Simulation summary

Calculations on Au7ZnIn2Sb2 (space group I4/mmm, no. 139) with r²SCAN yield a cell volume per atom of 22.1 Å^3/atom. Calculations on HfP2O6F2 (space group P-3m1, no. 164) with r2SCAN+rVV10 yield a cell volume per atom of 13.3 Å^3/atom. With r²SCAN, we obtain for Mo5Cr3 (space group Cmmm, no. 65) a cell volume per atom of 14.2 Å^3/atom. With r2SCAN+rVV10, we obtain for C8H8O6Zn (space group C2/c, no. 15) a cell volume per atom of 9.2 Å^3/atom. In experiments on C8H8O6Zn (C2/c), the volume is 9.61 Å³/atom (100 K, diffraction).